First-principles data

MnP-type nickel monosilicide (space group Pnma, #62), uniaxial strain ε = -1.2% along [001]
functional: DFT (PBE)
calculated bandgap: 0.00 eV
lab value: unstrained NiSi (Pnma): band gap 0 eV (a metal, no gap)

wurtzite gallium antimonide (space group P6_3mc, #186)
functional: DFT (PBE)
calculated bandgap: 0.00 eV
lab value: GaSb (P63mc): band gap 0.84 eV (nanostructure, monochromated valence EELS onset)

InCu3O2 (space group R-3m)
functional: PBE+U
calculated bandgap: 0.00 eV

SbMnO3 (space group I4mm)
functional: vdW-DF-cx
calculated bandgap: 0.00 eV

Ca2BiTaO6 (space group I4/m, #87), in the unit cell of Pb2BiTaO6
functional: DFT (PBE)
calculated bandgap: 2.56 eV

ordered Sn0.5Ge0.5Se, two-dimensional (2D) nanosheet, biaxial strain ε∥ = +4.8%
functional: hybrid DFT (HSE06)
calculated bandgap: 1.95 eV

sodium iodide (NaI) (space group Fm-3m, #225)
functional: GW (G0W0 from LDA)
calculated bandgap: 5.67 eV
lab value: band gap 5.9 eV (at an uncertain temperature)

BaZnOS (space group Cmcm), -3% uniaxial strain along [100], other dimensions held
functional: PBEsol+U
calculated bandgap: 2.24 eV
lab value: unstrained BaZnOS (Cmcm): band gap 3.9 eV (powder, diffuse reflectance)

magnesium sulfide (MgS) (space group P4/nmm, #129), under 2 GPa pressure
functional: DFT (LDA)
calculated bandgap: 1.84 eV

potassium trisulfide (K2S3) (space group Cmc2_1, #36)
functional: DFT (PBE)
calculated bandgap: 1.27 eV

ordered Na0.5Li0.5Cl (space group P4/mmm, #123)
functional: GW (G0W0 from PBE)
calculated bandgap: 8.24 eV

MgZn4O5 (space group P63mc)
functional: PBE+D3(BJ)
calculated bandgap: 1.09 eV
lab value: Mg0.2Zn0.8O (wurtzite, P63mc): band gap 3.58 eV (film, 300 K, UV-Vis transmittance and reflectance)

ceria (CeO2) (space group Fm-3m, #225), uniaxial strain ε = +4.5% along [111]
functional: DFT (PBE)
calculated bandgap: 1.81 eV
lab value: unstrained CeO2 (Fm-3m): band gap 3.2 eV (approximate value)

Bi3Sb (space group Cm, #8)
functional: optB88-vdW
calculated bandgap: 0.00 eV

TaTiCo6Al4 (space group Pmm2), -1.5% biaxial strain in the (001) plane
functional: DFT (PBE)
calculated bandgap: 0.00 eV

NiCo2Se4 (space group Fd-3m, #227), -3% isotropic strain within the (001) plane
functional: DFT (r2SCAN)
calculated bandgap: 0.00 eV

YScAl2O6 (space group I-42m, #121)
functional: WC
calculated bandgap: 3.01 eV

Cd2Hg2SeTe3 (space group Cm, #8)
functional: RPBE
calculated bandgap: 0.00 eV

LaYAl2O6 (space group R32, #155)
functional: GW (G0W0 from PBE)
calculated bandgap: 6.92 eV

Sn2GeTe3 (space group P-3m1, #164), uniaxial strain ε = +1.6% along [1-100]
functional: optB88-vdW
remark: doubtful: the gap is so narrow that the bands may be crossed or inverted
calculated bandgap: 0.11 eV

phosphorus triiodide (PI3) (space group P6_3, #173)
functional: GW (G0W0 from PBE)
calculated bandgap: 3.25 eV

K2PtBr4 (space group P4/mmm), +2.4% biaxial strain in the (001) plane
functional: B3LYP
calculated bandgap: 3.10 eV

ordered Ta0.5Nb0.5C (space group R-3m, #166), +2.25% strain along [0001], no Poisson relaxation
functional: DFT (PBEsol)
calculated bandgap: 0.00 eV

Hf3W3C5 (space group Cm), +0.5% biaxial strain in the (001) plane
functional: r²SCAN+SOC
calculated bandgap: 0.00 eV

CdI2-type MgBr2 (space group P-3m1), +1% biaxial strain in the (0001) plane, other dimensions held
functional: HSE06@PBE
calculated bandgap: 5.43 eV
lab value: unstrained MgBr2 (P-3m1): band gap 8.2 eV

ScAlO3 (space group I4/mcm), at 8 GPa
functional: DFT (PBE)
calculated bandgap: 2.73 eV

Cd2ZnF6 (space group Immm, #71)
functional: DFT (PBE)
calculated bandgap: 3.00 eV

wurtzite cadmium sulfide, uniaxial strain ε = +1.2% along [0001]
functional: PBE+D3
calculated bandgap: 1.15 eV
lab value: unstrained CdS (hexagonal, P63mc): band gap 2.42 eV

CdSn5O6 (space group Cm, #8), in the unit cell of MgSn5O6
functional: PBE+D3(BJ)
calculated bandgap: 0.00 eV

thallium fluoride (TlF) (space group Pm-3m, #221)
functional: HSE06@PBE
calculated bandgap: 1.25 eV

CoMoS2Se2 (space group Cm)
functional: DFT (LDA)
calculated bandgap: 0.00 eV

Pb2MgSSe2 (space group Immm, #71), +1% isotropic strain within the (010) plane
functional: DFT (PBE)
calculated bandgap: 0.73 eV